First-principles data

| compound | space group | case | method | remark | result | lab value |
|---|---|---|---|---|---|---|
| S1 Se1 Zn2 | P3m1 | 12% unlike-species pairs, P3m1 ordering | PET-OMat-S (machine-learned potential) | - | formation energy per atom -0.75 eV atom⁻¹ | - |
| hcp Nb | P63/mmc | - | GGA-PBEsol | - | atomic volume 18.0 Å3/atom | Nb (Im-3m): volume 18.56 Å³/atom (diffraction) |
| Co2NiSi6 | P-3m1 | at 8 GPa | r²SCAN | - | a-axis lattice constant 3.711 Å; lattice constant c 9.142 Å; ρ 5.254 g/cm³; mean NN distance 2.256 Å; distance from silicon to the closest atom in its first coordination shell 2.238 Å; longest Si–X distance (X = first-shell neighbor) 2.631 Å | - |
| Sb2Se2Te | R3m | - | PBE+D3(BJ) | - | a-axis lattice constant 4.107 Å; lattice constant c 28.60 Å; ρ 6.308 g/cm³; mean NN distance 2.909 Å; distance from tellurium to the closest atom in its first coordination shell 2.965 Å; longest Te–X distance (X = first-shell neighbor) 2.965 Å | a = 4.112, c = 29.495 Å (diffraction) |
| intermetallic Ni₂Cu₃ | C2/m | +2% isotropic strain within the (001) plane | GGA-PBE | - | atomic volume 11.7 Å3/atom | - |
| copper oxide (CuO₂) | Fd3̄m | - | PBE+U | - | magnetic moment 0.34 μB/atom | - |
| NaBiO3 | R3c | - | GGA-PBEsol | doubtful; without LO-TO splitting | highest Γ-point phonon frequency 584 cm⁻¹ | - |
| bismuth phosphide (BiP₃) | R3̄m | at p = 2 GPa | GGA-PBE | - | DOS near EF (about ±0.2 eV) 0.288 states/eV per atom | - |